HSE06 hybrid DFT gives cesium antimony iodide in P-3m1, No. 164 a volume of 48.2 Å³ per atom. As measured, it has a volume of 45.73 Å³/atom (diffraction).

AM05 predicts that matlockite-type lanthanum oxychloride has a volume of 19.1 Å³ per atom. Measurements on it find a volume of 19.47 Å³/atom (293 K, diffraction).

r²SCAN+rVV10 predicts that In1 Na1 Te2 in I4/mcm, No. 140 has a volume of 30.8 Å³ per atom. Experiment gives it a volume of 31.53 Å³/atom (diffraction).

DFT (PBEsol) predicts that tetragonal diiron boride in I4/mcm, No. 140 has a volume of 8.6 Å³ per atom. Experiment gives it a volume of 9.24 Å³/atom (diffraction).

r²SCAN0 gives Mn3Sn in P63/mmc a volume of 18.9 Å³ per atom. Measurements on Mn3Sn (P63/mmc) find a volume of 15.77 Å³/atom (diffraction).

rev-vdW-DF2 gives Ca1 Zn2 in Imma, No. 74 a volume of 20.7 Å³ per atom.

r²SCAN+D3 predicts that Pt1 Te1 in R-3m, No. 166 has a volume of 22.8 Å³ per atom. In experiments on it, the volume is 22.65 Å³/atom (diffraction).

MS2 gives In2 O16 Rb2 Te6 in P-1, No. 2 a volume of 17.6 Å³ per atom. When it is measured, the volume is 17.27 Å³/atom (298 K, diffraction).

DFT (PBEsol) gives Ag2Nb(S2)(P2S6) in Pnma a volume of 20.6 Å³ per atom. As measured, it has a volume of 20.92 Å³/atom (diffraction).

r²SCAN+rVV10 gives thorium sesquisulfide in Pnma, No. 62 a volume of 23.2 Å³ per atom. In the lab, it shows a volume of 23.61 Å³/atom (diffraction).

rVV10 gives β-pyrochlore CsOs2O6 a volume of 15.1 Å³ per atom.

RPBE gives tetragonal CsAuCl3 perovskite a volume of 39.3 Å³ per atom. When CsAuCl3 (I4/mmm) is measured, the volume is 30.49 Å³/atom (diffraction).